PBEsol run on BaRu₂As₂ (space group I4/mmm), pressure: 20 GPa finished: mean atomic volume = 17 Å^3/atom
PET-OMAD-S (machine-learned potential) run on V2WMoSi8 (space group Cmm2) finished: mean atomic volume = 13 Å^3/atom
PBEsol run on HfZr₂Nb₂N₅ (space group Immm), (001) biaxial strain, ε = +1% finished: mean atomic volume = 11 Å^3/atom
AM05 run on hcp platinum (space group P6₃/mmc) finished: mean atomic volume = 15 Å^3/atom; vs experiment: Pt (Fm-3m): volume = 15.08 Å³/atom (diffraction)